Crystal	Space group	System	experiment	Theory	Remark	Result
Tl₂ZrBr₆	R3̄, #148	(0001) surface plane	-	band alignment in G0W0 (on r2SCAN's bands)	-	ionization energy (G0W0) 8.21 eV; depth of the G0W0 conduction band minimum below the vacuum level at the most stable surface 3.70 eV
tetragonal silicon disulfide	-	(110) surface plane	-	band alignment in G0W0 (on r2SCAN's bands)	about 0.6 eV less on a face of like energy	ionization energy (G0W0) 8.60 eV
β-Sr2SiO4	P21/c	(001) surface, atoms: as cut	-	band alignment in G0W0 (on r2SCAN's bands)	-	ionization energy (G0W0) 5.79 eV; EA (G0W0) -1.81 eV
LiGaPo2	I-42d	(110) surface	-	band alignment in G0W0 (on r2SCAN's bands)	-	ionization energy (G0W0) 5.89 eV; depth of the G0W0 conduction band minimum below the vacuum level at the most stable surface 4.21 eV
LiTa3O8	P21/c	(001) surface	-	band alignment in G0W0 (on r2SCAN's bands)	-	ionization energy (G0W0) 10.43 eV; depth of the G0W0 conduction band minimum below the vacuum level at the most stable surface 4.79 eV
monoclinic indium tantalate	-	(010) surface plane	-	band alignment in G0W0 (on r2SCAN's bands)	-	ionization energy (G0W0) 8.38 eV; EA (G0W0) 2.64 eV; height of the G0W0 conduction band minimum above the proton reduction level at pH 7 1.39 eV; OER overpotential χ(O₂) supplied by the G₀W₀ valence band edge at pH 7 3.13 eV; lower of the G0W0 driving forces for HER and OER on the most stable facet at pH 7 1.39 eV
aluminum arsenite (AlAsO₃)	R3̄, #148	(0001) surface plane	-	band alignment in G0W0 (on r2SCAN's bands)	-	ionization energy (G0W0) 7.59 eV; EA (G0W0) 1.10 eV
BaSr₃Zr₄O₁₂	I4mm, #107	(100) surface plane	-	band alignment in G0W0 (on r2SCAN's bands)	from the mean of two faces 1.4 eV apart; the crystal distorts in a learned potential	ionization energy (G0W0) 6.04 eV; depth of the G0W0 conduction band minimum below the vacuum level at the most stable surface 0.68 eV
Ca₃PbS₄	Pmmm, #47	(010) surface plane	-	band alignment in G0W0 (on r2SCAN's bands)	from the mean of two faces 0.5 eV apart	ionization energy (G0W0) 5.16 eV; EA (G0W0) 2.00 eV
ZnAlON	Pmn2₁, #31	(110) surface plane	-	band alignment in G0W0 (on r2SCAN's bands)	-	ionization energy (G0W0) 7.52 eV; depth of the G0W0 conduction band minimum below the vacuum level at the most stable surface 3.18 eV
MgCd₂S₃	Cmc2₁, #36	(100) surface plane	-	band alignment in G0W0 (on r2SCAN's bands)	-	ionization energy (G0W0) 7.73 eV; depth of the G0W0 conduction band minimum below the vacuum level at the most stable surface 4.30 eV
RbTlO	C2/m, #12	(100) surface plane	-	band alignment in G0W0 (on r2SCAN's bands)	-	ionization energy (G0W0) 4.35 eV; EA (G0W0) 1.85 eV
scheelite-type hafnium germanate	-	(001) surface plane	-	band alignment in G0W0 (on r2SCAN's bands)	-	ionization energy (G0W0) 9.38 eV; EA (G0W0) 2.47 eV
Mg₃CdS₄	P4̄3m, #215	(110) surface plane	-	G0W0 from r2SCAN, with the vacuum from r2SCAN	-	ionization energy (G0W0) 7.94 eV; EA (G0W0) 3.38 eV
Bi₂GeO₅	Cmc2₁, #36	(310) surface plane	-	band alignment in G0W0 (on r2SCAN's bands)	-	ionization energy (G0W0) 7.75 eV; depth of the G0W0 conduction band minimum below the vacuum level at the most stable surface 3.60 eV
KPt₂S₃	P3̄m1, #164	(0001) surface plane	-	band alignment in G0W0 (on r2SCAN's bands)	-	ionization energy (G0W0) 4.15 eV; EA (G0W0) 1.91 eV; height of the G0W0 conduction band minimum above the proton reduction level at pH 7 2.11 eV; OER overpotential χ(O₂) supplied by the G₀W₀ valence band edge at pH 7 -1.11 eV; lower of the G0W0 driving forces for HER and OER on the most stable facet at pH 7 -1.11 eV
Mg₂HgS₃	Fdd2, #43	(010) surface plane	-	band alignment in G0W0 (on r2SCAN's bands)	-	ionization energy (G0W0) 7.56 eV; EA (G0W0) 4.26 eV
ZnIn₂SnP₄	I4̄2m, #121	(102) surface plane	-	band alignment in G0W0 (on r2SCAN's bands)	-	ionization energy (G0W0) 5.94 eV; EA (G0W0) 4.41 eV
dolomite-type MgCd(CO₃)₂	R3̄, #148	(101̄4) surface plane	-	band alignment in G0W0 (on r2SCAN's bands)	-	ionization energy (G0W0) 9.05 eV; depth of the G0W0 conduction band minimum below the vacuum level at the most stable surface 2.02 eV
SrGaAsO	Cmcm, #63	(100) surface plane	-	band alignment in G0W0 (on r2SCAN's bands)	the crystal distorts in a learned potential	ionization energy (G0W0) 4.36 eV; EA (G0W0) 2.84 eV
bismuth niobate (BiNbO₄)	Pbcn, #60	(010) surface plane	-	band alignment in G0W0 (on r2SCAN's bands)	-	ionization energy (G0W0) 6.77 eV; depth of the G0W0 conduction band minimum below the vacuum level at the most stable surface 2.84 eV
Pb3Ti2O7	I4/mmm	(100) surface, against: Si	-	band alignment in G0W0 (on r2SCAN's bands)	the crystal distorts in a learned potential	ionization energy (G0W0) 5.50 eV; EA (G0W0) 2.67 eV; G0W0 conduction band offset relative to silicon 1.95 eV; VBO relative to Si (G0W0, positive for a VBM below that of Si) -0.43 eV; lower of the G0W0 electron and hole injection barriers from silicon -0.43 eV
wurtzite gallium(III) nitride	-	(101̄0) surface plane	electron affinity 4.06 eV ((10-10) face, scanning tunnelling spectroscopy in vacuum); GaN (P63mc): ionisation energy 7.5 eV (p-type; sum of electron affinity and band gap)	band alignment in G0W0 (on r2SCAN's bands)	-	ionization energy (G0W0) 6.99 eV; EA (G0W0) 3.42 eV
As₄Se₂S₃	C2/c, #15	(010) surface plane	-	band alignment in G0W0 (on r2SCAN's bands)	the crystal distorts in a learned potential	ionization energy (G0W0) 5.86 eV; depth of the G0W0 conduction band minimum below the vacuum level at the most stable surface 4.21 eV
Ca3Ti2O7	I4/mmm	(001) surface	-	band alignment in G0W0 (on r2SCAN's bands)	about 0.6 eV more on a face of like energy; the crystal distorts in a learned potential	ionization energy (G0W0) 5.78 eV; EA (G0W0) 1.87 eV
BaLu₂O₄	Pnma, #62	(001) surface plane	-	band alignment in G0W0 (on r2SCAN's bands)	about 1.8 eV less on a face of like energy	ionization energy (G0W0) 6.30 eV; depth of the G0W0 conduction band minimum below the vacuum level at the most stable surface 0.92 eV
AgBi5Nb4O18	Cm	(010) surface	-	band alignment in G0W0 (on r2SCAN's bands)	from the mean of two faces 1.6 eV apart	ionization energy (G0W0) 6.62 eV; depth of the G0W0 conduction band minimum below the vacuum level at the most stable surface 2.93 eV
Ag₂CdSiSe₂S₂	C2, #5	(100) surface plane	-	band alignment in G0W0 (on r2SCAN's bands)	-	ionization energy (G0W0) 6.01 eV; depth of the G0W0 conduction band minimum below the vacuum level at the most stable surface 4.11 eV
chalcopyrite cadmium germanium phosphide	-	(110) surface plane, against: InP	CdGeP2 (chalcopyrite, I-42d): electron affinity 3.98 eV	band alignment in G0W0 (on r2SCAN's bands)	-	ionization energy (G0W0) 5.93 eV; EA (G0W0) 4.21 eV; electron injection barrier from InP (G0W0) 0.33 eV; one-shot GW hole barrier ΔE_v from InP -0.06 eV; minimum carrier injection barrier from InP in G0W0 -0.06 eV
La₇Ta₃W₄O₃₀	P1̄, #2	(001) surface plane	-	band alignment in G0W0 (on r2SCAN's bands)	-	ionization energy (G0W0) 8.19 eV; EA (G0W0) 2.77 eV; height of the G0W0 conduction band minimum above the proton reduction level at pH 7 1.26 eV; OER overpotential χ(O₂) supplied by the G₀W₀ valence band edge at pH 7 2.93 eV; lower of the G0W0 driving forces for HER and OER on the most stable facet at pH 7 1.26 eV
Sc3InS6	I41/amd	(001) surface	-	band alignment in G0W0 (on r2SCAN's bands)	-	ionization energy (G0W0) 7.01 eV; depth of the G0W0 conduction band minimum below the vacuum level at the most stable surface 4.70 eV
Ga₂SiTe	P4̄m2, #115	(112) surface plane, against: water	-	band alignment in G0W0 (on r2SCAN's bands)	-	ionization energy (G0W0) 5.55 eV; EA (G0W0) 4.62 eV; height of the G0W0 conduction band minimum above the proton reduction level at pH 7 -0.60 eV; OER overpotential χ(O₂) supplied by the G₀W₀ valence band edge at pH 7 0.30 eV; lower of the G0W0 driving forces for HER and OER on the most stable facet at pH 7 -0.60 eV